Simulation summary

[r2SCAN meta-GGA] niobium diboride (NbB2) (space group R-3m): ΔH_f = -0.7 eV/atom; vs experimental value: NbB2 (P6/mmm): formation enthalpy -180 kJ/mol (give or take 0.016, one of five measurements, from −0.60 to −0.85 eV, at 298 K)
[HSE06 hybrid DFT] niobium dioxide chloride (NbO2Cl) (space group P2_1/m): calculated band gap E_g = 4.0 eV
[r2SCAN meta-GGA] Na2SnI4 (space group Fmmm), gap: HSE06, wavelength: 589, thickness: 500: calculated Kane energy parameter of the lowest vertical band-to-band transition = 1.92 eV
[r2SCAN+rVV10, from the Fermi surface] MgRhH2 (space group P4/mmm): direction-averaged plasma frequency = 6.14 eV
[HSE06 hybrid DFT] K2(ClF4)(HF2) (space group P-1): calculated band gap E_g = 6.1 eV
[r2SCAN+D4] tritellurium dichloride (Te3Cl2) (space group P2_1/c): ΔH_f = -0.4 eV/atom; vs experimental value: formation enthalpy -154 kJ/mol (298 K, e.m.f. of galvanic cells)
[DFT (PBEsol)] Mg2TiPd3 (space group P-3m1): calculated band gap E_g = 0.0 eV
[HSE06 hybrid DFT] Ba3Te2O9 (space group P6_3/mmc): calculated smallest valence-to-conduction band separation at the same k-point = 4.71 eV, bandgap calculated with spin–orbit coupling (SOC) = 4.71 eV
[r2SCAN+D4] Ta2BSe2 (space group P-3m1): calculated band gap E_g = 0.0 eV
[r2SCAN+rVV10] TlRu3Te3 (space group P63/m): mean atomic volume = 24 Å³/atom
[r2SCAN+D4] ZrNBr (space group Pmmn): DOS effective mass of electrons m_de = 1.41 m₀, minimum interband spacing to the next-higher band over near-edge electron states = 1.33 eV, minimum directional electron effective mass = 0.34 m₀, interband spacing to the next-higher band at the electron band edge = 1.44 eV, hole density-of-states effective mass = 1.38 m₀, minimum energy spacing between the highest and second-highest valence bands near the band edge = 0.50 eV
[r2SCAN meta-GGA] KZnP (space group P6_3/mmc), temperature: 300: κ_L along the highest-κ direction at 300 K (r2SCAN, BTE) = 8.18 W/(m K), r2SCAN phonon thermal conductivity κ_ph in the direction of poorest heat conduction at 300 K = 2.65 W/(m K), r2SCAN anisotropy ratio (max/min) of the lattice thermal conductivity κ_L at 300 K = 3.1, directionally averaged lattice thermal conductivity κ_l at 300 K for a monoisotopic composition (Peierls–Boltzmann equation, r2SCAN) = 6.63 W/(m K), mean relative phonon linewidth at 300 K (BTE, r2SCAN) = 1.0 %, cutoff MFP giving half of the total lattice thermal conductivity at 300 K by the BTE with the r2SCAN meta-GGA = 20.6 nm
[r2SCAN+rVV10] BaPb3S4 (space group R3m): D_calc = 6.48 g/cc, cohesive energy per atom = 4.08 eV/atom
[strained cells' stresses (r2SCAN)] BaMg2Bi2 (space group P-3m1), temperature: 300, bands: hse06, carriers: electrons, doping: 19: P-wave modulus M as provided to AMSET = 68 GPa
[r2SCAN, on the structure from HSE06, of the electrons alone, at long wavelengths] tetraphosphorus heptoxide (P4O7) (space group P1): refractive index n (r2SCAN) = 1.593, Δn (r2SCAN) = 0.149
[r2SCAN+D4] 2H-tungsten disulfide (space group P6_3/mmc): net spin moment = 0.0 Bohr magnetons per atom
[r2SCAN meta-GGA] Ba2NbSbO6 (space group R3): hole effective mass in the heaviest direction = 0.95 m₀, VB1–VB2 splitting at the VBM = 2.05 eV, minimum interband spacing to the next-higher band over near-edge electron states = 0.29 eV, minimum energy spacing between the highest and second-highest valence bands near the band edge = 1.78 eV
[r2SCAN meta-GGA] HgAu2O4 (space group I4_1/a): ΔH_f = -0.3 eV/atom
[r2SCAN meta-GGA] ThFe2B6 (space group Immm): largest site-resolved magnetic moment = 1.73 μ_B, magnetisation μ_0M = 0.47 T, unsigned degree of spin polarisation at E_F = 7 %, energetic preference for ferromagnetism over the lowest-lying alternative ordering = 17 meV per magnetic atom
[r2SCAN+rVV10] Ga4P4Se3S13 (space group P1): hole effective mass in the heaviest direction = 24.23 m₀, VB1–VB2 splitting at the VBM = 0.37 eV, minimum interband spacing to the next-higher band over near-edge electron states = 0.09 eV, minimum energy spacing between the highest and second-highest valence bands near the band edge = 0.25 eV, mean effective mass m* of the heavier charge carrier = 1.54 m₀, ⟨m*⟩(heavier carrier)/⟨m*⟩(lighter carrier) = 1.37
[DFT (PBEsol)] TiMo3 (space group Fm-3m): electrical resistivity due to phonon scattering at 300 K along the least resistive direction = 7.17 μΩ-cm, ratio of the resistivity along the least conductive direction to that along the most conductive = 1.00, ρ_ph(77 K) from Ziman's resistivity formula = 0.76 μΩ-cm, temperature coefficient of resistivity (TCR) due to electron-phonon scattering at 300 K = 0.39 % per K, electron momentum relaxation time at 300 K (Drude model) = 12.0 fs, unscreened plasma energy ħω_p calculated with the PBEsol functional = 7.53 eV
[r2SCAN meta-GGA] Sr2CaCl6 (space group P-62m): mean atomic volume = 24 Å³/atom
[r2SCAN meta-GGA] LiBe2F5 (space group P2_1): static k value = 4
[HSE06 hybrid DFT] gold(I) iodide (AuI) (space group P4_2/ncm): calculated smallest valence-to-conduction band separation at the same k-point = 2.72 eV